1. CaRb₂Te₄Th (P2/m, No. 10): r2SCAN+rVV10 calculated smallest direct gap 1.693 eV
2. sulfur mononitride (NS) (P2₁/c, No. 14), external pressure of 3 GPa: HSE06+D3 (remark: doubtful: a label or description may not fit the structure that was computed) lattice constant a 4.297 Å, lattice constant b 4.504 Å, lattice constant c 6.749 Å [measured: NS (P21/c): a = 4.485, b = 3.767, c = 8.452 Å (143 K, on the paper's own axes)]